When La2CuO4 (Cmce) at ambient pressure is measured, the volume is 13.63 Å³/atom (diffraction). Within PBE, T′-La2CuO4 (under 2 GPa pressure) is found to have a cell volume per atom of 14.4 Å³ per atom.

Within rev-vdW-DF2, a sheet of WAsBr (+0.5% in-plane biaxial strain) is found to have a work function Φ of 4.50 eV.

Within LAK, PbSi3C2Ge2 (No. 35) (under uniaxial strain of -3% in the [001] direction, other dimensions fixed) is found to have a DOS near EF (about ±0.2 eV) of 0.242 states/eV per atom.

Within r2SCAN+D3(BJ), LiO8 (No. 12) (+2% biaxial strain in (001), no Poisson relaxation) is found to have a DOS near EF (about ±0.2 eV) of 0.398 states/eV per atom.

Experiment gives unstrained NiTiO3 (R-3) a volume of 10.11 Å³/atom (diffraction). Within PET-OMat-S (machine-learned potential), ilmenite NiTiO3 (No. 148) (+1.2% uniaxial deformation along [1-100]) is found to have a cell volume per atom of 10.4 Å³ per atom.

Within PBEsol0, InGa4YN6 (No. 156) is found to have a calculated E_gap of 2.53 eV.

Within r2SCANh, HfSn3O8 (No. 12) is found to have a calculated E_gap of 3.28 eV.

Within PBE0@PBE, ZnI2O6 (No. 4) (+1.5% equibiaxial strain in (001)) is found to have a calculated direct gap Eg,dir of 5.656 eV.

NbAg (No. 51) (lattice parameters set to MoAg values) was studied in PBE, where its calculated E_gap equals 0.00 eV.

Within TPSS, CoPtPAs (Pmm2) (on the lattice of CoNiPAs) is found to have a DOS near EF (about ±0.2 eV) of 0.487 states/eV per atom.

Within PBE, TaSTe (F-43m) is found to have a lowest q = 0 optical phonon frequency ν_opt (minus sign if imaginary) of 68.73 1/cm.

Within PET-OMAD-S (machine-learned potential), Ge5As3 (No. 123) (P4/mmm configuration, 42% heteroatomic pairs) is found to have a ΔHf of 0.11 eV atom⁻¹.